Computed values

Ta3N5 (space group Cmcm), Re substituting for Ta (site 2 of 2), 1 in 18 / HSE06 (remark: doubtful) / computed maximum bandgap in the neighbourhood of the Fermi energy 1.098 eV
Bi2Te3, Br substituting for Te (site 2 of 3) in a sheet, 1 in 18 / HSE06 (remark: doubtful) / electron work function 4.01 eV
ordered WGe$_{0.5}$Si$_{1.5}$ (space group P2$_{1}$/m, No. 11), As$_{Ge}$, 1 in every 4 substituted / optB88-vdW (remark: doubtful: it includes the strain energy of another functional's geometry) / substitution energy 0.59 eV
Ni2CuSn4 (space group R-3m), (10-11) surface, 7.1 Å film / PBEsol / electron work function 4.36 eV
S3 Sc2 (space group Fddd, No. 70), Cu$_{Sc}$ (site 2 of 2), 1 in every 16 substituted / PBEsol (remark: doubtful: the moment doesn't fit the electron count, so bands are partly filled on this k-mesh) / net spin magnetic moment per cell 1.45 Bohr magnetons / largest on-site spin moment 0.388 Bohr magnetons
Cu2 S2 Si1 Te2 Zn1 (space group Fmm2, No. 42), Se$_{S}$, 1 in every 8 substituted / HSE06 / computed maximum bandgap in the neighbourhood of the Fermi energy 0.972 eV / computed HOMO-LUMO energy gap ΔE$_{HL}$ 0.972 eV
Nb1 Se8 W3 (space group Pmm2, No. 25), I$_{Se}$ (site 2 of 4), 1 in every 16 substituted / LAK (remark: doubtful: it includes the strain energy of another functional's geometry) / substitution energy 1.56 eV
Cr2AlC (space group R-3m), (11-20) surface, 7.0 Å film / HSE06 / computed E$_{gap}$ 0.00 eV [measured: bulk Cr2AlC (P63/mmc): band gap = 0 eV (a metal, no gap)]
(101)-oriented Mo4 Rh1 V5 surface (space group P4/mmm, No. 123), 11.9-Å-thick slab / r2SCAN / electron work function 3.64 eV
In5As4Sb (space group Cm), neutral As vacancy (site 1 of 2), 30-atom cell, from the pure elements / HSE06 (remark: doubtful: it includes the strain energy of another functional's geometry) / energy of formation 2.91 eV
P1 Rh4 Si1 (space group R$\bar{3}$m, No. 166), C$_{P}$, 1 in every 4 substituted / r2SCAN+D3(BJ)-ATM / density of states N(E) averaged over approximately E$_{F}$ ± 0.4 eV 0.481 states/eV per atom
(010)-oriented Co8 Fe2 Mn1 Ni1 surface (space group Cmm2, No. 35), 10.5-Å-thick slab / r2SCAN / density of states N(E) averaged over approximately E$_{F}$ ± 0.2 eV 0.760 states/eV per atom / spin polarisation near the Fermi level -65.50 % / largest on-site spin moment 3.328 Bohr magnetons